{"formula": "trigonal GeSb2O6", "sg": "P-31m, #162", "xc": "HSE06@PBE", "calculated energy band gap [eV]": 2.5}
{"formula": "ZrAs", "sg": "Fm-3m", "xc": "PET-MAD-S 1.6 (machine-learned potential)", "atomic volume [Å^3/atom]": 20, "measured": "ZrAs (P63/mmc): volume 20.16 Å³/atom (diffraction)"}
{"formula": "monoclinic Pt3NiGe2Si2", "sg": "Pm, #6", "case": "under +4.5% shear between [010] and [100]", "xc": "SevenNet-0 (machine-learned potential)", "E_strained − E_unstrained [meV/atom]": 2.856, "σ_shear [GPa]": 1.322}
{"formula": "hexagonal NiAl", "sg": "P63/mmc, #194", "xc": "MS2", "density of states N(E) averaged over approximately E_F ± 0.2 eV [states/eV per atom]": 0.327}
{"formula": "orthorhombic Ta2O5", "sg": "Cmmm, #65", "xc": "PET-MAD-S 1.6 (machine-learned potential)", "atomic volume [Å^3/atom]": 14, "measured": "Ta2O5 (Pmmm): volume 12.73 Å³/atom (diffraction)"}
{"formula": "bct Sn", "sg": "I4/mmm, #139", "xc": "PBE+D3(BJ)", "density of states N(E) averaged over approximately E_F ± 0.2 eV [states/eV per atom]": 0.549, "average electron speed at the Fermi level [10⁵ m/s]": 15.28, "Hill shear modulus [GPa]": 11.29, "Young's modulus (Voigt–Reuss–Hill average) [GPa]": 31.51, "stiffness matrix element C11 [GPa]": 55.12, "stiffness matrix element C12 [GPa]": 45.49, "measured": "Sn (I41/amd): Young's modulus 55 GPa (298 K); Sn (tetragonal, I41/amd): shear modulus 20.4 GPa (polycrystal)"}
{"formula": "cubic Sr6N2BiAs", "sg": "Fm-3m, #225", "case": "lattice fixed to that of Sr6N2BiSb", "xc": "PET-OMAD-S (machine-learned potential)", "bulk modulus B [GPa]": 48}
{"formula": "orthorhombic Bi2WO6", "sg": "Aea2, #41", "xc": "DFT (PBEsol)", "remark": "doubtful", "conduction-band effective mass [m₀]": 1.34}
{"formula": "trigonal Zn3SSeTe", "sg": "P3m1, #156", "xc": "Stillinger-Weber (force field)", "atomic volume [Å^3/atom]": 24}
{"formula": "trigonal HfZrSe2Te2", "sg": "P-3m1, #164", "case": "+1.5% (0001) biaxial strain", "xc": "r2SCAN+D3(BJ)", "density of states N(E) averaged over approximately E_F ± 0.2 eV [states/eV per atom]": 0.204, "E_strained − E_unstrained [meV/atom]": 3.756, "average in-plane normal stress (+ tensile, − compressive) [GPa]": 1.523}
{"formula": "Y2InGaO6", "sg": "R3", "xc": "DFT (PBE)", "conduction-band effective mass [m₀]": 0.35}
{"formula": "Pb2ZrSnO6", "sg": "Cm", "case": "-1.2% biaxial strain in the (001) plane", "xc": "DFT (PBEsol)", "cell length a [Å]": 8.176, "unit-cell edge length b [Å]": 8.105, "cell parameter along the c axis [Å]": 4.210, "D_calc [g/cm^3]": 8.575, "mean distance to the closest neighbouring atom [Å]": 2.098, "shortest O–neighbor distance in the first coordination shell [Å]": 2.002}
{"formula": "trigonal Bi2Te", "sg": "P-3m1, #164", "xc": "PBE+D3", "remark": "doubtful", "density of states N(E) averaged over approximately E_F ± 0.4 eV [states/eV per atom]": 0.496}
{"formula": "2H-Ge", "case": "under +1.2% shear between [11-20] and [0001]", "xc": "GFN1-xTB (tight binding)", "remark": "without LO-TO splitting", "highest-frequency Γ mode without LO–TO splitting [cm⁻¹]": 232, "measured": "unstrained Ge (4-layer polytype, P63/mmc): highest zone-centre phonon 299 cm⁻¹ (powder, Raman)"}
{"formula": "orthorhombic Ag3Sn", "xc": "PET-OMAD-S (machine-learned potential)", "atomic volume [Å^3/atom]": 18, "measured": "volume 18.49 Å³/atom (diffraction)"}
{"formula": "tetragonal Pb3Cd3S2Se4", "sg": "P4mm, #99", "xc": "HSEsol", "calculated energy band gap [eV]": 0.2}